Computed values

Crystal	Symmetry	Case	expt.	Functional	Remark	low-frequency dielectric constant
alpha-quartz SiO$_{2}$	-	+2.25% uniaxial strain along [0001]	unstrained SiO2 (quartz, P3121): static permittivity 4.52	PBEsol	-	4.6
3C-GeC	-	+3.6% uniaxial strain along [111], other dimensions held	-	r²SCAN	-	10.9
Ba2PCl	R-3m	-1.6% uniaxial strain along [11-20]	-	PBEsol	doubtful	16.9
InAl$_{2}$PAs$_{2}$	Imm2	+2.4% biaxial strain in the (010) plane, other dimensions held	-	PBE	doubtful	13.7
PbCl2-type BaBr$_{2}$	-	at 8 GPa	-	PBEsol	-	8.1
SnWO$_{5}$	Pmc2$_{1}$	+2% uniaxial strain along [001], other dimensions held	-	PBEsol	-	8.5
Al$_{3}$GaP$_{4}$	P$\bar{4}$3m	+0.75% uniaxial strain along [001]	-	PBEsol	-	11.1
Ba$_{2}$H$_{3}$NO$_{6}$	P$\bar{6}$2m	-	-	PBEsol	-	9.9
LiInO2	I41/amd	+1.2% biaxial strain in the (001) plane	-	PBEsol	-	23.6
LaCuOS	P4/nmm	-	-	PBE	doubtful	24.1
CaF2	Fm-3m	+1% biaxial strain in the (001) plane	unstrained CaF2 (fluorite, Fm-3m): static permittivity 6.92 (298 K)	PBE	-	8.9
BaMgC2O6	R-3m	-	-	PBEsol	-	9.5
antifluorite Rb$_{2}$Se	Fm$\bar{3}$m	+0.8% biaxial strain in the (110) plane	-	r²SCAN+D3(BJ)-ATM	-	5.6
CaZnO$_{2}$	P3m1	-4.5% biaxial strain in the (11-20) plane, other dimensions held	-	LDA	-	7.9
YGaAl$_{2}$N$_{4}$	Cm	-	-	PBEsol	-	11.2
layered hexagonal AlN	-	-1.2% uniaxial strain along [0001]	unstrained AlN (wurtzite, P63mc): static permittivity 9.14 (quoted from earlier experiment)	PBE	doubtful	18.4
CuP$_{2}$	P2$_{1}$/c	+1.6% uniaxial strain along [010]	-	PBEsol	doubtful	17.9
6H-SiC	P63mc	at 12 GPa, started as P63mc (form 2)	SiC (6H, P63mc) at ambient pressure: static permittivity 9.7 (298 K)	PBEsol	-	10.3
LiS	P63/mmc	-	-	PBEsol	doubtful	11.5
ScAlN$_{2}$	P3m1	+3.6% uniaxial strain along [11-20], other dimensions held	-	PBE	-	12.6
rutile TiO$_{2}$	P4$_{2}$/mnm	-	static permittivity 100 (rutile, ceramic)	PBEsol	doubtful	442.2
orthorhombic SiS$_{2}$	Ibam	-	-	PBE+D3(BJ)	-	5.5
zinc-blende AlP	F-43m	-	static permittivity 9.8 (compilation)	r²SCAN+D3(BJ)	-	9.5
Na6S5O	P31m	-	-	PBEsol	doubtful	8.7
LiNaClBr	R3m	-	-	PBE	-	13.1
Na$_{2}$CaOF$_{2}$	P4/mmm	-	-	PBEsol	-	6.1
gamma-Ge$_{3}$N$_{4}$	-	-	Ge3N4 (phase not stated): static permittivity 6.5 (film)	PBEsol	-	15.6
ThCN	C2/m	-2% biaxial strain in the (100) plane	-	PBEsol	-	19.6
Cu$_{2}$ScAlO$_{4}$	P$\bar{3}$m1	-	-	PBEsol	-	11.4
Al3GaO6	R3	at 12 GPa	-	PBEsol	-	10.2
Ga$_{3}$AlP$_{2}$As$_{2}$	Cm	-	-	PBE	doubtful	13.6
LiLuO$_{2}$	R$\bar{3}$m	-	-	PBEsol	-	29.5